{"compound": "Ge4STeSe2", "space_group": "Pm, monoclinic", "method": "rVV10", "formation enthalpy [eV per atom]": -0.24}
{"compound": "WMoSeTe3", "space_group": "Pm", "method": "DFT-LDA", "remark": "doubtful: it includes the strain energy of another functional's geometry", "formation enthalpy [eV per atom]": -0.30}
{"compound": "(11-20)-oriented NbSiC2 surface", "space_group": "R3m, rhombohedral", "system": "9.6 Å film", "method": "r2SCAN+rVV10", "electronic density of states near the Fermi level (within about 0.2 eV) [states/eV per atom]": 0.267}
{"compound": "vacancy-ordered double perovskite Rb2SnBr6", "space_group": "Fm-3m", "method": "HSEsol", "computed E_gap [eV]": 2.27}
{"compound": "V2AsP", "space_group": "Amm2, orthorhombic", "method": "PET-OMat-S (machine-learned potential)", "formation enthalpy [eV per atom]": -0.63}
{"compound": "Sn4Se3S5", "space_group": "Cm", "system": "sheet, 1 layer", "method": "HSE06@PBE", "computed E_gap [eV]": 1.67, "measured": "bulk SnS1.25Se0.75 (alloy, P-3m1): optical gap = 1.71 eV (300 K, piezoreflectance)"}
{"compound": "alpha-quartz GeO2", "space_group": "P3121", "system": "(0001) surface, 5.6 Å film", "method": "DFT-LDA", "γ_surf [J m⁻²]": 1.97}
{"compound": "(11-20)-oriented wurtzite boron nitride surface", "system": "6.4 Å film", "method": "GGA-PBEsol", "E_vac − E_CBM [eV]": 2.98, "measured": "BN (cubic, F-43m): electron affinity = -0.3 eV"}
{"compound": "LaScCo2Te2", "space_group": "P-4m2, tetragonal", "method": "GGA-PBEsol", "remark": "doubtful: it includes the strain energy of another functional's geometry", "mixing energy relative to ScCoTe and LaCoTe in the F-43m structure [meV atom⁻¹]": 71.09}
{"compound": "(0001)-oriented A-type scandium sesquioxide surface", "system": "11.1 Å film", "method": "WC", "remark": "doubtful: it includes the strain energy of another functional's geometry", "γ_surf [J m⁻²]": 0.62}
{"compound": "CoNiAl2", "space_group": "P21", "system": "(001) surface, 13.7 Å film", "method": "PET-OMat-S (machine-learned potential)", "γ_surf [J m⁻²]": 2.45}
{"compound": "(11-20)-oriented TlIn surface", "space_group": "R-3m, rhombohedral", "system": "7.0 Å film", "method": "PET-OMat-S (machine-learned potential)", "γ_surf [J m⁻²]": 0.29}
{"compound": "Bi2Sb2STe5", "space_group": "Cm, monoclinic", "method": "GGA-PBEsol", "volume per atom [Å³/atom]": 31.4}
{"compound": "Bi2SSeTe", "space_group": "R3m, rhombohedral", "method": "PW91", "remark": "doubtful: the gap is so narrow that the bands may be inverted", "effective mass of electrons [m₀]": 0.14}
{"compound": "(11-20)-oriented ScInO3 surface", "space_group": "R3c, rhombohedral", "system": "8.0 Å film", "method": "DFT-LDA", "mean nearest-neighbor separation [angstrom]": 2.028, "film thickness (nucleus to nucleus) [angstrom]": 6.854, "smallest interatomic separation [angstrom]": 1.969}
{"compound": "Cu2InGaO4", "space_group": "P-3m1", "system": "neutral In vacancy, 32-atom cell", "method": "GGA-PBE", "net spin magnetisation per cell [μ_B]": 3, "largest local spin magnetic moment μ_spin [μ_B]": 0.217}